Computed values

Calculations on MnFeHfGe2 in #119 with PBEsol yield a calculated band gap Eg of 0.00 eV.
Experimentally, unstrained Y3Al5O12 (garnet, Ia-3d) has a highest zone-centre phonon of 857 cm⁻¹ (powder, 300 K, Raman spectroscopy). With PBEsol, we obtain for Y3Al5O12 in Ia-3d (on the lattice of Y3Fe5O12) (remark: without LO-TO splitting) a highest-frequency Γ mode without LO–TO splitting of 816 cm⁻¹.
With SOGGA, we obtain for Cu2CoGeSe4 in I-42m (remark: not the ground state) a magnetization M of 0.29 μ_B/atom.
Calculations on Tl3AsS3 in #160 (+1.6% (0001) biaxial strain) with HSE06@PBE yield a calculated band gap Eg of 1.30 eV.
Calculations on TiNb2Mo in #71 with HSE06 yield a mean density of states in a window of roughly ±0.2 eV centred on EF of 0.872 states/eV per atom and a mean Fermi speed of 4.871 10⁵ m/s.
Calculations on Zr6WPd in #139 (at the lattice parameters of Nb6WPd) with AM05 yield a mean density of states in a window of roughly ±0.2 eV centred on EF of 1.206 states/eV per atom.
Calculations on L10 MnGa (uniaxial [110] strain of +1%) with PET-OMat-S (machine-learned potential) (remark: not the ground state; doubtful: it relaxed to a cell whose proportions differ from the given one's by over 8%) yield a strain-induced change in total energy of 0.457 meV atom⁻¹ and a σ_uniaxial (tensile > 0) of 1.134 GPa.
Calculations on V4WCr3N4 in #38 (at the lattice parameters of Nb4WCr3N4) with r²SCAN yield an average nearest-neighbour interatomic distance of 2.037 angstrom and an average V-site bond length (5 nearest neighbors) of 2.173 angstrom.
Calculations on C4H4N8 in #14 (at 6 GPa) with HISS (remark: doubtful) yield a direction-averaged hole mass mh (harmonic mean) of 2.147 m0.
Calculations on W2S3Se in #8 (+1.2% (100) biaxial strain) with GFN1-xTB (tight binding) (remark: doubtful: it relaxed to a cell whose proportions differ from the given one's by over 8%) yield an average electron effective mass of 0.62 m0.
With PET-OMat-S (machine-learned potential), we obtain for Ga6BP6Sb in #160 a formation energy from the elements of -0.21 eV per atom.
With PBEsol, we obtain for AlWN3 in #26 a calculated band gap Eg of 1.10 eV.
Calculations on Rb2CsYF6 in #225 with PBEsol (remark: doubtful: two programs disagree under PBEsol) yield a 50th-percentile optical transition energy of 13.21 eV.
Calculations on Ni2Se3 in #148 ((0001) biaxial strain, ε∥ = -1.5%, ε⊥ = 0) with r²SCAN yield a calculated band gap Eg of 0.00 eV.
With PBEsol, we obtain for Rb3OsO4 in I4/mmm a formation energy from the elements of -1.37 eV per atom.
Calculations on Lu3IrO in #167 with PBEsol yield a formation energy from the elements of -1.58 eV per atom.
With PBEsol, we obtain for Hf2Pt2Co2ZnGa in #115 (at 4.5 GPa) a cell volume per atom of 14.5 Å³/atom.
Calculations on Ga6Se3S2 in #166 with PET-OMat-S (machine-learned potential) yield a Hill shear modulus of 20.92 GPa, an E_VRH of 53.84 GPa, an elastic stiffness coefficient c11 of 82.72 GPa, an elastic stiffness coefficient c12 of 37.29 GPa, an elastic stiffness coefficient c13 of 29.78 GPa and an elastic stiffness coefficient c33 of 43.91 GPa.
Calculations on Ba2CoB2O6 in #166 with optB88-vdW yield a DOS spin polarization near EF of -99.84 % and a maximum site-projected spin moment of 2.589 μB.
Calculations on Ti4AlPbC2 in #187 with rVV10 yield a calculated band gap Eg of 0.00 eV.
Calculations on KBi2NbO6 in C2/m with HSE06 yield a calculated direct band gap of 4.284 eV.
Calculations on CoCu6Al7 in #10 with r²SCAN yield a mean density of states in a window of roughly ±0.4 eV centred on EF of 0.236 states/eV per atom.
With PBEsol, we obtain for Rh2CoGe in I4/mmm a lowest optical-branch frequency at the BZ center (negative for an imaginary mode) of 106.1 cm⁻¹.
Calculations on KSnH in #11 with r²SCAN yield a B0 of 17 GPa.
With HSE06, we obtain for Sn3P4 in #215 (at 2 GPa) a calculated direct band gap of 1.446 eV.
With HSE06, we obtain for Mg4Pd3Cu in #166 a lowest optical-branch frequency at the BZ center (negative for an imaginary mode) of 82.32 cm⁻¹.
Calculations on NaCoRhF6 in #149 with HSE06 yield a calculated band gap Eg of 3.71 eV.
Calculations on AsOF in #4 (initialized in the P21 phase) with LDA yield a calculated band gap Eg of 3.64 eV.
With PBEsol, we obtain for CsKCu2C4 in #123 ((001) biaxial strain, ε∥ = +1.5%, ε⊥ = 0) a strain-induced change in total energy of 1.141 meV atom⁻¹ and an avg. in-plane stress (+ = tension) of 0.568 GPa.
Calculations on BaSr4Sc in #38 with PET-OMat-S (machine-learned potential) (remark: without LO-TO splitting) yield a highest-frequency Γ mode without LO–TO splitting of 103 cm⁻¹.
Calculations on K2NiPbO4 in P2/m with CHGNet 0.3.0 (machine-learned potential) (remark: without LO-TO splitting) yield a highest-frequency Γ mode without LO–TO splitting of 466 cm⁻¹.
With PET-OMat-S (machine-learned potential), we obtain for Ni6InGaN in #129 a transverse elastic wave velocity in the polycrystal of 2.463 km/s and a ΘD (elastic) of 365.2 K.